Computed values

Task: estimate the B3LYP result for cubic Cs2KMnF6.
Answer: volume 19.4 Å³ per atom

Q: What does r2SCAN0 give for rock-salt MgS (Fm-3m)?
A: The energy of formation is -1.75 eV per atom.
As measured, it has a formation enthalpy of -346 kJ/mol (298.15 K).

Task: estimate the SCAN result for RuO2 (P42/mnm) (remark: in its own antiferromagnetic order).
Answer: net moment 0.00 μB per atom

Q: What does r2SCAN0 give for LiMgVO4 (Cmcm)?
A: The energy of formation is -2.77 eV per atom.

Task: estimate the vdW-DF3-opt2 result for zircon-type lutetium vanadate.
Answer: volume 12.8 Å³ per atom
In the lab, it shows a volume of 12.80 Å³/atom (298 K, diffraction).

Q: What does vdW-DF3-opt2 give for rutile (titanium(IV) oxide)?
A: The bulk modulus is 222 GPa.
In the lab, TiO2 (P42/mnm) shows a bulk modulus of 210 GPa (rutile).

Task: estimate the HSEsol result for Cu2MgSiS4 (Pmn21).
Answer: energy of formation -0.88 eV per atom

Q: What does rVV10 give for rock-salt strontium monoselenide (Fm-3m)?
A: The lattice constant a is 6.303 Å.
Experimentally, it has a = 6.23 Å (cF8).

Q: What does r2SCAN0 give for α-diarsenic tritelluride?
A: The volume is 31.0 Å³ per atom.
Experimentally, it has a volume of 28.47 Å³/atom (diffraction).

Q: What does r2SCAN meta-GGA give for chalcopyrite zinc tin diarsenide (I-42d)?
A: The volume is 25.3 Å³ per atom.
Experiment gives it a volume of 25.04 Å³/atom (diffraction).

Q: What does r2SCAN meta-GGA give for inverse spinel cupric ferrite (Imma)?
A: The lattice constant a is 5.771 Å, the lattice constant b is 5.744 Å and the lattice constant c is 8.838 Å.

Q: What does RPBE give for rock-salt ytterbium(III) phosphide?
A: The isotropic shear modulus is 36.0 GPa, the isotropic Young's modulus is 90.1 GPa, the isotropic Poisson's ratio is 0.252, the elastic constant C11 is 147 GPa, the elastic constant C12 is 17.5 GPa and the elastic constant C13 is 17.5 GPa.
As measured, YbP (Fm-3m) has a C11 of 270.3 GPa (NaCl structure, single crystal, Brillouin scattering) and a C12 of 150.4 GPa (NaCl structure, single crystal, Brillouin scattering).

Q: What does optB86b-vdW give for thio-LISICON Li4GeS4?
A: The volume is 18.5 Å³ per atom.
Experimentally, Li4GeS4 (Pnma) has a volume of 18.59 Å³/atom (diffraction).

Task: estimate the r2SCAN+rVV10 result for LuMnO3 (lutetium manganite) (P63cm).
Answer: net moment 0.27 μB per atom

Task: estimate the r2SCAN meta-GGA result for In (indium metal) (I4/mmm).
Answer: elastic constant C33 45.5 GPa, elastic constant C44 1.8 GPa and elastic constant C66 8.5 GPa
Experiment gives it a C33 of 45.15 GPa (bct, single crystal, 300 K), a C44 of 6.6 GPa (tetragonal) and a C66 of 12.2 GPa (single crystal, 293 K).

Q: What does LC-ωPBE give for rhombohedral antimony(III) iodide (on the r2SCAN+rVV10 structure)?
A: The calculated band gap is 6.62 eV.
Experiment gives SbI3 (R-3) a band gap of 2.3 eV.

Q: What does r2SCAN+U give for delafossite palladium cobalt oxide (R-3m)?
A: The volume is 10.3 Å³ per atom.

Q: What does HSE06+D3 give for Cs3Bi2I6Cl3 (P-3m1)?
A: The calculated least direct gap is 2.62 eV.
Experimentally, Cs3Bi2I6Cl3 (P-3m1) has an optical gap of 2.07 eV.

Task: estimate the revPBE+D3 result for cubic strontium difluoride (Fm-3m).
Answer: isotropic shear modulus 30.8 GPa, isotropic Young's modulus 79.2 GPa, isotropic Poisson's ratio 0.287, elastic constant C11 112 GPa, elastic constant C12 36.9 GPa and elastic constant C13 36.9 GPa
In the lab, it shows a shear modulus of 34.95 GPa (fluorite, 298 K, Hill average of single-crystal constants, ultrasonic pulse), a Young's modulus of 89.8 GPa (260 K, Hill average of single-crystal elastic constants), a Poisson's ratio of 0.29 (cubic, polycrystal, 293 K), a C11 of 123.5 GPa (fluorite, single crystal, 300 K, ultrasonic) and a C12 of 45 GPa (cubic, single crystal, 298 K).

Task: estimate the rVV10 result for Ca4GdO(BO3)3 (calcium gadolinium oxoborate) (Cm).
Answer: volume 12.7 Å³ per atom
Experiment gives Ca4GdO(BO3)3 (Cm) a volume of 12.49 Å³/atom (diffraction).

Q: What does r2SCAN0 give for BiCuOSe (bismuth copper selenium oxide) (P4/nmm)?
A: The elastic constant C33 is 117 GPa, the elastic constant C44 is 30.9 GPa and the elastic constant C66 is 51.4 GPa.

Task: estimate the QSGW result for BaSnS2 (P21/c) (on the r2SCAN+rVV10 structure).
Answer: calculated least direct gap 3.31 eV
In experiments on it, the band gap is 2.4 eV (monoclinic).

Task: estimate the DFT (PBEsol) result for FeTe2O5Br (P21/c).
Answer: longitudinal speed of sound 3.24 km/s, transverse speed of sound 1.80 km/s and Debye temperature 226 K

Q: What does vdW-DF2 give for face-centered cubic palladium?
A: The isotropic shear modulus is 31.0 GPa, the isotropic Young's modulus is 85.5 GPa, the isotropic Poisson's ratio is 0.379, the elastic constant C11 is 143 GPa, the elastic constant C12 is 106 GPa and the elastic constant C13 is 106 GPa.
In the lab, it shows a shear modulus of 43 GPa (polycrystal), a Young's modulus of 117 GPa (cold worked), a Poisson's ratio of 0.39 (fcc, 298 K, annealed), a C11 of 234.1 GPa (0 K, adiabatic) and a C12 of 176 GPa (cubic, single crystal, 298 K, adiabatic).